Simulation summary

HfMoS$_4$ (Pm, monoclinic), -2% biaxial strain in the (001) plane by PBE -> average DOS within approximately ±0.2 eV of the Fermi level 0.510 states/eV per atom
selenium (Se) (C2/m, monoclinic) by optB86b-vdW (remark: doubtful) -> average DOS within approximately ±0.2 eV of the Fermi level 0.176 states/eV per atom
Ga$_2$Se$_2$Te (R3m, rhombohedral) by LDA -> average DOS within approximately ±0.2 eV of the Fermi level 0.288 states/eV per atom
Hf2Ti2CrC5 (R-3m), +2% biaxial strain in the (0001) plane, other dimensions held by PBEsol (remark: doubtful) -> average DOS within approximately ±0.2 eV of the Fermi level 0.305 states/eV per atom
Ti$_3$AlSi (Pm-3m, cubic) by LDA -> average DOS within approximately ±0.2 eV of the Fermi level 0.850 states/eV per atom
Fe$_2$CoPt (Pmmm, orthorhombic), on the lattice of Fe2CoNi by PBEsol -> average DOS within approximately ±0.2 eV of the Fermi level 1.462 states/eV per atom, mean Fermi speed 2.385 10⁵ m/s, spin polarization ratio near the Fermi energy 41.10 %, largest local spin magnetic moment μ$_{spin}$ 1.978 Bohr magnetons
Zr$_2$HfCN$_2$ (I4/mmm, tetragonal) by RPBE -> average DOS within approximately ±0.2 eV of the Fermi level 0.253 states/eV per atom
Ta$_2$MoN$_3$ (P-6, hexagonal) by LAK -> average DOS within approximately ±0.2 eV of the Fermi level 0.408 states/eV per atom
cobalt (Co) (Fm-3m, cubic) by PBE -> average DOS within approximately ±0.2 eV of the Fermi level 1.191 states/eV per atom, mean Fermi speed 3.676 10⁵ m/s, spin polarization ratio near the Fermi energy -74.49 %, G$_{Hill}$ 99.89 GPa, VRH Young's modulus 258.7 GPa, elastic constant C$_{11}$ 287.9 GPa; vs measured: Young's modulus 199.7 GPa (β (fcc), 298 K), C11 225 GPa (298 K); Co (P63/mmc): shear modulus 76.3 GPa
GdOs$_2$Si$_2$ (I4/mmm, tetragonal) by PBEsol -> average DOS within approximately ±0.2 eV of the Fermi level 0.609 states/eV per atom, spin polarization ratio near the Fermi energy -11.92 %, largest local spin magnetic moment μ$_{spin}$ 6.801 Bohr magnetons
TiNb$_2$N$_3$ (P-3m1, trigonal), on the lattice of ZrNb2N3 by MS2 -> average DOS within approximately ±0.2 eV of the Fermi level 0.480 states/eV per atom
niobium nitride (NbN) (P6$_3$/mmc, hexagonal), on the lattice of ZrN by LDA -> average DOS within approximately ±0.2 eV of the Fermi level 0.347 states/eV per atom